DFT results

monoclinic B2 La1 Ni2 (C2/c) by r²SCAN => atomic volume 13.1 A^3/atom
cubic V1 W1 (Fd-3m) by r²SCAN => atomic volume 14.6 A^3/atom
hexagonal Ni3 Sb1 Sn2 (P6/mmm) by SevenNet-l3i5 (machine-learned potential) => atomic volume 17.9 A^3/atom
TiNb2Ru2N5 (P3m1) by PET-OMAD-S (machine-learned potential) => atomic volume 10.2 A^3/atom
tetragonal Mg1 Mo2 Si2 (P4/mbm) by BLYP => atomic volume 15.3 A^3/atom
Sc2NiAl (Pmm2) by HSE06 => atomic volume 17.9 A^3/atom
trigonal Hf1 N6 Nb3 V2 (P3m1) by HSE06 => atomic volume 9.9 A^3/atom
trigonal S1 Se3 Te2 Ti3 (P3m1) by rVV10 => atomic volume 23.9 A^3/atom
monoclinic Ag2 Cu3 Ir1 (P2/m) by SevenNet-l3i5 (machine-learned potential) => atomic volume 14.4 A^3/atom
tetragonal O4 Zr3 (I4/mmm) by HSE06 => atomic volume 12.2 A^3/atom
tetragonal Au1 Ni2 Pt3 (P4/mmm), at 2.5 GPa by HISS (remark: doubtful) => atomic volume 14.3 A^3/atom
orthorhombic Hf2 K1 O6 Sc1 (Imm2) by PBEsol => atomic volume 12.6 A^3/atom
cubic antiperovskite Mg₃NSb, +1.6% biaxial strain parallel to (001) by LAK => atomic volume 16.8 A^3/atom
trigonal BaSi2 (P-3m1) by WC => atomic volume 24.6 A^3/atom; vs measured: volume 25.20 Å³/atom (diffraction)
trigonal Au1 La1 Sb1 (P3m1) by BEEF-vdW => atomic volume 27.9 A^3/atom; vs measured: Au1 La1 Sb1 (P63/mmc): volume 26.13 Å³/atom (295 K, diffraction)
trigonal Ca1 O6 Rh2 (P-31m) by PBEsol => atomic volume 12.4 A^3/atom
α-V2O5 (Pmmn), -1% biaxial strain in the (001) plane by r²SCAN => atomic volume 12.8 A^3/atom; vs measured: unstrained V2O5 (Pmmn): volume 12.80 Å³/atom (292 K, diffraction)
Au2ZrP2 (P-3m1) by PET-OMat-S (machine-learned potential) => atomic volume 18.6 A^3/atom
monoclinic Cd2 S1 Se1 Te2 Zn2 (Pm) by Stillinger-Weber (force field) => atomic volume 27.3 A^3/atom
V2CGe (R3m) by SevenNet-0 (machine-learned potential) => atomic volume 12.0 A^3/atom
rhombohedral Pb7 S5 Se2 (R-3m) by LDA => atomic volume 25.2 A^3/atom
beta-indium(II) selenide by LDA => atomic volume 27.8 A^3/atom
trigonal Pt2 S4 Se2 Sn1 (P3m1), +3% uniaxial strain parallel to [1-100] by HSE06+D3(BJ) => atomic volume 19.5 A^3/atom
trigonal B2 Cl2 O3 Sn1 (P31m) by r2SCAN+rVV10 => atomic volume 13.0 A^3/atom
monoclinic Al3 Ge4 La4 Pt1 (C2) by HSE06 => atomic volume 23.5 A^3/atom
ZrPd3 (Pm-3m) by HSE06 => atomic volume 15.9 A^3/atom; vs measured: ZrPd3 (P63/mmc): volume 15.74 Å³/atom (diffraction)
fergusonite yttrium orthoniobate (C2/c) by LDA => atomic volume 11.6 A^3/atom; vs measured: volume 12.22 Å³/atom (diffraction)
hexagonal Cu1 Gd1 O2 (P6₃/mmc), -2% biaxial strain parallel to (0001) by HSE06 => atomic volume 15.7 A^3/atom
ZrSc (Pmma), 3 + 3 superlattice by PBEsol => atomic volume 23.0 A^3/atom
hexagonal Y1 Zr3 (P-6m2) by r2SCAN+SOC => atomic volume 25.4 A^3/atom
rhombohedral Mg2 O6 Sc1 Ta1 (R3), +1.5% biaxial strain parallel to (0001) by r2SCAN+rVV10 => atomic volume 11.1 A^3/atom
cubic C2 Ga1 In1 Mn6 (Fm-3m) by PBEsol => atomic volume 11.1 A^3/atom